First-principles data

WC predicts that trigonal CsF6HfTl (space group P3m1, #156) has a hole mass (harmonic mean over directions) of 2.371 m_e, a shear modulus (Hill average) of 9.78 GPa, a Young's modulus (Hill average) of 26.65 GPa, an elastic constant C11 of 45.59 GPa and an elastic constant C12 of 31.93 GPa.
SevenNet-l3i5 (machine-learned potential) predicts that cubic AlCTa3 (space group Pm-3m, #221) has a longitudinal speed of sound in a polycrystal of 5.257 km/s, a transverse speed of sound in a polycrystal of 2.433 km/s and an elastic Debye temperature of 327.3 K.
rev-vdW-DF2 predicts that rhombohedral Bi2SeTe2 (space group R3m, #160) (+1.6% strain applied along the [1-100] axis) has an electron effective mass of 0.10 m_e.
r²SCAN gives monoclinic Ge2MgSb4Sn (space group Cm, #8) (+1.5% strain applied along the [010] axis) (remark: doubtful) an energy relative to the unstrained cell of 1.465 meV/atom.
SevenNet-l3i5 (machine-learned potential) gives Al2Re (space group P-3m1) a formation energy of -0.29 eV/atom.
PBE gives orthorhombic As6Ba4Cd3Mn2 (space group Cmcm, #63) a lattice constant a of 4.638 Å, a lattice constant b of 21.12 Å and a lattice constant c of 17.05 Å.
r²SCAN predicts that monoclinic GePdPtSi (space group Pm, #6) has a density of states within about 0.2 eV of the Fermi level of 0.231 states/eV per atom.
LDA predicts that Ni2In-type dicobalt germanide (at 5 GPa) has a density of states within about 0.2 eV of the Fermi level of 1.049 states/eV per atom.
PBEsol predicts that B2 silver monofluoride (ε_biax = +1% in the (001) plane) (remark: doubtful) has a density of states within about 0.2 eV of the Fermi level of 0.147 states/eV per atom.
PBEsol gives Pt4Ni2Ge3 (space group Amm2) (+1% uniaxial strain along [001]) a mean transverse strain of -0.490 %.
r²SCAN predicts that orthorhombic NiPtRu2 (space group Cmmm, #65) (remark: doubtful: it includes the strain energy of another functional's geometry) has a formation energy of 0.17 eV/atom.
PBE+D4 predicts that trigonal ordered Mg0.375Zn0.625S0.875Se0.125 (space group P3m1, #156) has an electron effective mass of 0.19 m_e.
r²SCAN gives monoclinic Co3F8Li4O (space group Cm, #8) (ε_biax = +1% in the (100) plane) a largest spin moment on one atom of 2.624 μB, an energy relative to the unstrained cell of 1.075 meV/atom and a mean in-plane stress, positive in tension of 1.832 GPa.
SevenNet-0 (machine-learned potential) predicts that orthorhombic ordered Ge0.5Sn0.25Si0.25O2 (space group Pmmm, #47) has a shear modulus (Hill average) of 113.5 GPa, a Young's modulus (Hill average) of 289.6 GPa, a Poisson's ratio (Hill average) of 0.276, a longitudinal speed of sound in a polycrystal of 7.972 km/s, a transverse speed of sound in a polycrystal of 4.433 km/s and an elastic Debye temperature of 680.8 K.
PBE gives orthorhombic ordered NiGe0.5Si0.5 (space group Pmc21, #26) (ε = +3% along [001], all other strain components zero) a mean distance to the nearest neighbour of 2.339 Å, a shortest distance from Si to its first shell of neighbours of 2.311 Å and a longest distance from Si to its first shell of neighbours of 2.831 Å.
PBEsol gives MgPb2S2Se (space group Imm2) (-4.5% biaxial strain in the (001) plane) a longest distance from Mg to its first shell of neighbours of 2.807 Å and a strain normal to the (001) plane of 3.527 %.
MS2 gives tetragonal ordered Hf0.5Zr0.5GeO4 (space group I-4, #82) (at 10 GPa) a calculated smallest direct gap of 4.540 eV.
PBE0@PBE predicts that B1 barium monoselenide has a calculated band gap of 3.50 eV. Measurements on it find a band gap of 3.58 eV.
PBE gives a two-dimensional (2D) nanosheet of bismuth(III) telluride a mean in-plane Young's modulus of the sheet of 55.25 N/m.
PBE predicts that a two-dimensional (2D) nanosheet of ordered ScCI0.5Br0.5 (keeping the Y2C2IBr lattice) has a mean distance to the nearest neighbour of 2.133 Å, a height between the outermost atoms of 6.145 Å and a mean distance from the Sc site to its first shell of neighbours of 2.449 Å.
PBE predicts that alpha-NaS (space group P-62m) has a volume of 22.9 Å³/atom. Measurements on NaS (R-3m) find a volume of 26.23 Å³/atom (diffraction).
rev-vdW-DF2 gives TaNb2C3 (space group Immm) a density of states within about 0.2 eV of the Fermi level of 0.333 states/eV per atom.
r²SCAN predicts that monoclinic ordered ZnSi0.5Ge0.5P2 (space group Pc, #7) (ε_biax = +3.6% in the (010) plane) has an energy relative to the unstrained cell of 28.94 meV/atom and a mean in-plane stress, positive in tension of 6.264 GPa.
GFN1-xTB (tight binding) predicts that NaAg4Br5 (space group C2/m) (+2.4% biaxial strain in the (001) plane, other dimensions held) (remark: doubtful) has a hole mass (harmonic mean over directions) of 1.109 m_e.
PBE+D3(BJ) predicts that hexagonal FeNbS4 (space group P-6m2, #187) (AFM, alternating (10-10) planes) has a magnetic moment of 0.00 μB/atom.
PET-OMAD-S (machine-learned potential) predicts that hexagonal MoN2Zr (space group P-6m2, #187) (keeping the HfZrN2 lattice) has a lowest optical phonon at the zone centre (negative if imaginary) of 80.15 cm⁻¹.
PBE predicts that cubic perovskite NbO3Sr (space group Pm-3m, #221) (ε_biax = -1% in the (001) plane) has a density of 5.741 g/cm³, a mean distance to the nearest neighbour of 2.184 Å, a shortest distance from Sr to its first shell of neighbours of 2.843 Å, a longest distance from Sr to its first shell of neighbours of 2.867 Å and a strain normal to the (001) plane of 0.648 %.
MACE-MPA-0 (machine-learned potential) gives a sheet of ScInTe3 (remark: without LO-TO splitting) a highest zone-center phonon of 206 cm-1.
LAK gives Re3B (space group Cmcm) (at 15 GPa) a calculated band gap of 0.00 eV. Measurements on Re3B (Cmcm) at ambient pressure find a band gap of 0 eV (a metal, no gap).
SevenNet-l3i5 (machine-learned potential) gives trigonal HfN3TiZr (space group P3m1, #156) (+1% strain applied along the [0001] axis) a volume of 11.3 Å³/atom.
PBEsol gives rock-salt germanium carbide (space group Fm-3m, #225) a density of states within about 0.2 eV of the Fermi level of 0.421 states/eV per atom, a mean Fermi velocity of 7.005 10⁵ m/s, a shear modulus (Hill average) of 111.3 GPa, a Young's modulus (Hill average) of 278.2 GPa, an elastic constant C11 of 297.5 GPa and an elastic constant C12 of 129.7 GPa.
PBEsol predicts that cubic trisodium bismuthide (space group Fm-3m, #225) has a lowest optical phonon at the zone centre (negative if imaginary) of 77.41 cm⁻¹.